α-tricadmium diarsenide (space group I4₁/acd, no. 142) by r2SCAN -> volume 25.9 Å³/atom; vs expt.: volume 25.36 Å³/atom (100 K, diffraction)
kalininite (zinc thiochromite) by BEEF-vdW -> volume 18.4 Å³/atom; vs expt.: volume 17.78 Å³/atom (diffraction)
defect chalcopyrite zinc selenogallate by revPBE+D3 -> volume 23.2 Å³/atom
Cu1 In3 K2 Se6 (space group C2/c, no. 15) by r2SCAN+rVV10 -> volume 28.8 Å³/atom; vs expt.: volume 28.88 Å³/atom (293 K, diffraction)
BeAl6O10 (space group P21/c) by optB86b-vdW -> volume 8.8 Å³/atom
orthorhombic perovskite sodium magnesium trifluoride by r2SCAN, at 300 K with vibrations -> volume 11.4 Å³/atom; vs expt.: volume 11.15 Å³/atom (4 K, diffraction)
BaV₂O₆·H₂O (space group P2₁2₁2₁, no. 19) by revPBE+D3 -> volume 13.7 Å³/atom
Cr1 Ge2 Li1 O6 (space group P2₁/c, no. 14) by rVV10 -> volume 11.2 Å³/atom; vs expt.: volume 10.79 Å³/atom (295 K, diffraction)
Eu1 P2 Zn2 (space group P3̄m1, no. 164) by HSE06+D3 -> volume 19.2 Å³/atom
A15 vanadium-gallium (space group Pm3̄n, no. 223) by PBE+D3 -> volume 13.1 Å³/atom
B33 HfPt (space group Cmcm) by BLYP -> volume 19.9 Å³/atom; vs expt.: HfPt (Pm-3m): volume 16.85 Å³/atom (diffraction)
BiSbTeSe2 (space group R3m) by LDA -> volume 28.1 Å³/atom